We ran GGA-PBE on Ho3V4RhB2 [P4/mbm, #127] and found that its volume per atom is 17.0 Å³/atom.
We ran EAM (force field) on CoAg2Cu [Ama2, #40] (uniaxial strain ε = -2% along [010]) and found that its volume per atom is 14.5 Å³/atom.
When Sr7CaHf8O24 [Pm-3m, #221] is calculated with GGA-PBE, the volume per atom is 14.1 Å³/atom.
When AuBi3 [P4/mmm, #123] is calculated with DFT-LDA, the volume per atom is 29.2 Å³/atom.
We ran GGA-PBEsol on Ni4Cu3In7 [P3m1, #156] (remark: doubtful) and found that its volume per atom is 19.0 Å³/atom.
When L10 FePt [P4/mmm] (at 1.5 GPa) is calculated with EAM (force field), the volume per atom is 12.8 Å³/atom. In the lab, FePt (P4/mmm) at ambient pressure shows a volume of 13.70 Å³/atom (diffraction).
We ran r2SCAN meta-GGA on Ti2Ta3C5 [C2/m] and found that its volume per atom is 10.8 Å³/atom.
When wurtzite HgSe [P63mc] is calculated with PET-OMat-S (machine-learned potential), the volume per atom is 30.9 Å³/atom. Measurements on HgSe (F-43m) find a volume of 28.15 Å³/atom (diffraction).
We ran vdW-DF-C09 on InGaAsBi [Cm, #8] and found that its volume per atom is 30.4 Å³/atom.
We ran CHGNet 0.3.0 (machine-learned potential) on FeMn [Pm-3m, #221] and found that its volume per atom is 10.9 Å³/atom.
When CsGaO2 [P4/mmm, #123] is calculated with rev-vdW-DF2, the volume per atom is 18.2 Å³/atom.
When Ga2PSb [R3m] is calculated with GGA-PBE, the volume per atom is 25.3 Å³/atom.
We ran optB88-vdW on Zn2SnGeO6 [R3, #146] and found that its volume per atom is 11.1 Å³/atom.
We ran GGA-PBEsol on C14 ZrMn2 [P63/mmc] (spins ferromagnetic) and found that its volume per atom is 13.8 Å³/atom.
When CsLaTi2S6 [P-6m2] (at 4.5 GPa) is calculated with GGA-PBEsol, the volume per atom is 19.8 Å³/atom.
We ran PBE+D4 on zabuyelite (Li2CO3) [C2/c, #15] and found that its volume per atom is 10.0 Å³/atom. When it is measured, the volume is 9.74 Å³/atom (diffraction).
When MnVS3 [C2/m, #12] is calculated with rev-vdW-DF2, the volume per atom is 18.9 Å³/atom.
When CaCdSSe [Pmm2] is calculated with DFT-LDA, the volume per atom is 28.1 Å³/atom.
When TaPO5 [C2/c, #15] (ε_biax = -2.4% in the (100) plane) is calculated with CHGNet 0.3.0 (machine-learned potential), the volume per atom is 13.0 Å³/atom. Experimentally, unstrained TaPO5 (P21/c) has a volume of 14.08 Å³/atom (diffraction).
When Al4P3As [Amm2, #38] is calculated with SevenNet-l3i5 (machine-learned potential), the volume per atom is 21.4 Å³/atom.
We ran DFT-LDA on SnGe3Te4 [Pm, #6] and found that its volume per atom is 27.3 Å³/atom.
When InAlAsSb [R3m, #160] is calculated with LAK, the volume per atom is 30.3 Å³/atom.
We ran GGA-PBEsol on Ba3Hf3Al2 [P-4m2, #115] and found that its volume per atom is 27.8 Å³/atom.
When cubic GeS [Fm-3m, #225] is calculated with SCAN, the volume per atom is 19.5 Å³/atom. In experiments on GeS (Pnma), the volume is 20.48 Å³/atom (diffraction).
We ran r2SCAN meta-GGA on YPaO4 [I41/amd, #141] (ε_biax = +4.5% in the (001) plane) and found that its volume per atom is 13.8 Å³/atom.
We ran RPBE on Sn3SiC4 [P-43m, #215] and found that its volume per atom is 15.2 Å³/atom.
We ran GGA-PBEsol on MgHg3Zn2S6 [P3m1, #156] and found that its volume per atom is 22.8 Å³/atom.
When YVO3 [Imma, #74] (uniaxial strain ε = +2% along [010]) is calculated with GGA-PBEsol, the volume per atom is 11.1 Å³/atom. When unstrained YVO3 (Pnma) is measured, the volume is 11.14 Å³/atom (diffraction).
When YScSb4 [Amm2, #38] (ε_biax = -2.4% in the (100) plane) is calculated with GGA-PBE, the volume per atom is 26.1 Å³/atom.
When Pt3In2 [P63/mmc] (-1.5% uniaxial strain along [0001]) is calculated with GGA-PBEsol, the volume per atom is 18.4 Å³/atom.
We ran rigid-ion Morse (force field) on TiO2-B (ε_biax = +1.5% in the (001) plane) (remark: doubtful: it relaxed to a cell whose proportions differ from the given one's by over 8%) and found that its volume per atom is 12.4 Å³/atom. As measured, unstrained TiO2 (P42/mnm) has a volume of 10.39 Å³/atom (diffraction).
When Sc4AlN5 [R-3m, #166] is calculated with MACE-MPA-0 (machine-learned potential), the volume per atom is 10.9 Å³/atom.